1. PbAlO3 (space group P-31m, trigonal), under uniaxial strain of +0.5% in the [11-20] direction: HSE06 calculated minimum direct band gap 1.421 eV, E_strained − E_unstrained 0.205 meV per atom, tension-positive uniaxial stress 0.896 GPa
2. InAlPAs (space group Pmm2), +3% biaxial strain in the (001) plane, other dimensions held: HSE06 calculated minimum direct band gap 1.532 eV
3. CdBeO2 (space group I-42d, tetragonal), at a pressure of 12 GPa: HSE06 calculated minimum direct band gap 3.255 eV
4. Sn3S5Se (space group P31m, trigonal), under biaxial strain of +0.75% in the (0001) plane: HSE06+D3(BJ) calculated minimum direct band gap 2.258 eV, E_strained − E_unstrained 1.260 meV per atom, mean in-plane stress σ_∥ (positive = tensile) 1.189 GPa
5. tungstenite (WS2) (space group P63/mmc, hexagonal), at a pressure of 2 GPa: HSE06+D3(BJ) calculated minimum direct band gap 2.288 eV [experimental value: WS2 (P63/mmc) at ambient pressure: smallest direct gap = 1.97 eV (spectroscopic ellipsometry)]
6. IrSiS (space group P21/c, monoclinic): GAM calculated minimum direct band gap 1.222 eV
7. wurtzite BP, under uniaxial strain of +3% in the [11-20] direction: GW (G0W0@HSE06) calculated minimum direct band gap 3.532 eV [experimental value: BP (F-43m): smallest direct gap = 4.25 eV (film, photo- and electroreflectance)]
8. Cs2CdSnBr6 (space group Fm-3m), on the lattice of Cs2CdSnCl6: WC calculated minimum direct band gap 1.818 eV